{"formula": "violarite (FeNi2S4)", "sg": "Fd-3m", "xc": "WC", "density of states within about 0.4 eV of the Fermi energy [states/eV per atom]": 0.540}
{"formula": "LaN3O6", "sg": "R3m", "case": "-3.6% (0001) biaxial strain, out-of-plane dimension fixed", "xc": "GGA-PBE", "calculated minimum direct band gap [eV]": 2.260}
{"formula": "PdNiGeSi", "sg": "Pm", "case": "(001)-plane biaxial strain: +4.5%", "xc": "PET-OMat-S (machine-learned potential)", "volume [Å3/atom]": 15}
{"formula": "Na4MoWO8", "sg": "F-43m", "case": "-1.2% uniaxial deformation along [110]", "xc": "GGA-PBEsol", "calculated Eg [eV]": 4.5}
{"formula": "ordered Na0.75Li0.25S", "sg": "P-6m2", "case": "-1% uniaxial deformation along [0001]", "xc": "GGA-PBEsol", "mean ε_trans [%]": 0.156}
{"formula": "YSc3AlN5", "sg": "Cm", "case": "(010)-plane biaxial strain: -1%", "xc": "GGA-PBE", "calculated Eg [eV]": 0.3}
{"formula": "HfPd4Te5Se5", "sg": "P3m1", "xc": "r2SCAN+rVV10", "density of states within about 0.4 eV of the Fermi energy [states/eV per atom]": 0.389}
{"formula": "V2WMoS8", "sg": "P3m1", "xc": "r2SCAN+rVV10", "density of states within about 0.4 eV of the Fermi energy [states/eV per atom]": 0.146, "spin polarization near the Fermi level [%]": -34.90, "maximum atom-resolved spin moment [μB]": 0.967}
{"formula": "NbMoGe2Si2", "sg": "Pm", "case": "+1.5% (001) biaxial strain, out-of-plane dimension fixed", "xc": "r²SCAN", "density of states within about 0.4 eV of the Fermi energy [states/eV per atom]": 0.326, "strain-induced change in total energy [meV atom⁻¹]": 8.015, "average of the two in-plane principal stresses (tension taken as positive) [GPa]": 5.482}
{"formula": "CuCrSnS4", "sg": "Imma", "case": "strained +3% in shear between [100] and [001]", "xc": "PBEsol+U", "total magnetic moment per atom [μB/atom]": 0.0}
{"formula": "AsAlNP", "sg": "R3m", "xc": "LDA", "C44 [GPa]": 54.29}
{"formula": "SrCaCd4P4", "sg": "C2/m", "xc": "PET-OMAD-S (machine-learned potential)", "volume [Å3/atom]": 22}
{"formula": "Al2O3", "sg": "R-3", "case": "+2% uniaxial deformation along [0001], cell otherwise fixed", "xc": "GW (G₀W₀@PBE)", "calculated minimum direct band gap [eV]": 8.421, "expt.": "unstrained Al2O3 (R-3c): band gap 9.0 eV"}
{"formula": "TiRuO3", "sg": "R3c", "xc": "rSCAN", "remark": "doubtful: it includes the strain energy of another functional's geometry", "formation energy per atom [eV/atom]": -2.3}
{"formula": "AuCo4GaS8", "sg": "F-43m", "case": "at 4 GPa", "xc": "GGA-PBE", "calculated minimum direct band gap [eV]": 0.632}
{"formula": "Ge2SSe", "sg": "Pmn21", "case": "-1% biaxial strain in the (010) plane", "xc": "rev-vdW-DF2", "hole eff. mass (directional harmonic avg.) [m_0]": 0.266}
{"formula": "GaB4N3As2", "sg": "Cm", "xc": "r2SCAN+D3(BJ)", "formation energy per atom [eV/atom]": -0.3}
{"formula": "SnO", "sg": "Pmn2_1", "case": "strained +3.6% in shear between [001] and [100]", "xc": "PBE+D3(BJ)", "static dielectric constant κ": 15, "expt.": "unstrained SnO (tP4, P4/nmm): static permittivity 9.72"}
{"formula": "zincblende Si0.5Ge0.5", "xc": "GFN1-xTB (tight binding)", "volume [Å3/atom]": 23}
{"formula": "W4S5Se3", "sg": "Cm", "case": "Cm order with 25% unlike pairs", "xc": "PBE+D3(BJ)", "volume [Å3/atom]": 18}
{"formula": "VAsO5", "sg": "Pmn2_1", "case": "(001)-plane biaxial strain: -1.5%", "xc": "PBE+D3(BJ)", "unit-cell parameter a [angstrom]": 3.542, "b lattice parameter [angstrom]": 4.603, "lattice constant c [angstrom]": 11.10, "theoretical density [g/cc]": 3.777, "nearest-neighbor distance averaged over all atoms [angstrom]": 1.714, "shortest O–neighbor distance in the first coordination shell [angstrom]": 1.584}
{"formula": "ScAlO3", "sg": "R3m", "xc": "vdW-DF2", "G_VRH [GPa]": 92.49, "Young's modulus (Voigt–Reuss–Hill average) [GPa]": 235.6, "C11 [GPa]": 287.6, "C12 [GPa]": 125.2, "C13 [GPa]": 117.2, "expt.": "ScAlO3 (perovskite, Pnma): shear modulus 140 GPa (isotropic aggregate)"}
{"formula": "TaVO5", "sg": "I4mm", "case": "under 8 GPa pressure", "xc": "GGA-PBE", "(V − V0)/V0 [%]": -5.396}
{"formula": "YSc2InN4", "sg": "I4/mmm", "xc": "GGA-PBEsol", "formation energy per atom [eV/atom]": -1.4}